Simulation summary

MACE-MPA-0 (machine-learned potential) run on Zn₂Cs₂B₂As₃PO₁₆ in P1, no. 1 finished: B_0 = 24 GPa
PBE+D3(BJ) run on Ga₂TeSe in Cm, no. 8 finished: calculated energy band gap = 0.68 eV; vs observed: GaTe0.5Se0.5 (alloy, monoclinic, C2/m): band gap = 1.8 eV (nanostructure, photoluminescence)
DFT-PBEsol run on GeSi₃O₈ in C2, no. 5, Ge_Si[0] (site 2 of 2), supercell size: 24 atoms finished: mean outward relaxation of the nearest neighbours around the defect = 0.114 Å, maximum atomic displacement in the host lattice = 0.151 Å
DFT (r2SCAN) run on ScSbSe₂Te in R3m, no. 160, sheet, 2 monolayers (remark: doubtful) finished: electron work function = 6.33 eV
DFT-PBEsol run on FeMn₃NbTi in Cmc2₁, no. 36 finished: calculated energy band gap = 0.00 eV
r²SCAN+rVV10 run on SnSb₂Se₂Te₂ in R3m, no. 160, Al_Sn, 1-in-4 replacement finished: substitutional energy = -0.09 eV
DFT-PBE run on HfTi2N3 in Immm, (010) surface, 6.5 Å film finished: electron work function = 2.66 eV
DFT (r2SCAN) run on MoNb₂CN₂ in P-6m2, no. 187, In_Mo, 1-in-4 replacement finished: mean density of states in a window of roughly ±0.4 eV centred on E_F = 0.355 states/eV per atom
DFT (LDA) run on Sn₂Mo in P6₂22, no. 180 finished: unit-cell edge length a = 5.142 Å, lattice constant c = 7.353 Å, mass per unit volume = 9.864 g/cm3, average nearest-neighbor distance = 2.859 Å, mean interatomic distance between molybdenum and its 10 nearest neighbouring atoms = 2.925 Å
DFT-PBEsol run on Mo3CrN4 in P-6m2 (remark: without LO-TO splitting) finished: highest Γ-point phonon frequency = 635 cm-1
DFT (r2SCAN) run on VCo2Al in Fm-3m, neutral V vacancy, 32-atom cell finished: mean outward relaxation of the nearest neighbours around the defect = 0.075 Å, maximum atomic displacement in the host lattice = 0.075 Å
DFT-PBE run on Si₅GeN₈ in Pm, no. 6 finished: mixing energy relative to Ge₃N₄ and Si₃N₄ in the P63/m structure = 11.11 meV/atom
DFT-PBEsol run on PdNiSi2 in P21/m, (001) surface, 17.5 Å film finished: average nearest-neighbor distance = 2.312 Å, film thickness t from the outermost nuclear positions = 16.34 Å, minimum interatomic distance = 2.264 Å
PET-OMAD-S (machine-learned potential) run on niobium(110) slab, slab thickness = 9.2 Å finished: surface formation energy = 2.13 J/m²; vs observed: Nb (Im-3m): mean surface energy = 2.1 J/m² (high temperature, printed temperature unit doubtful)
PET-OMat-S (machine-learned potential) run on AlIr₂Si₂(10-10) slab in P-3m1, no. 164, slab thickness = 10.7 Å finished: surface formation energy = 1.65 J/m²
DFT (r2SCAN) run on TiNbRu2 in P4/mmm, (110) surface, 8.7 Å film finished: electron work function = 4.54 eV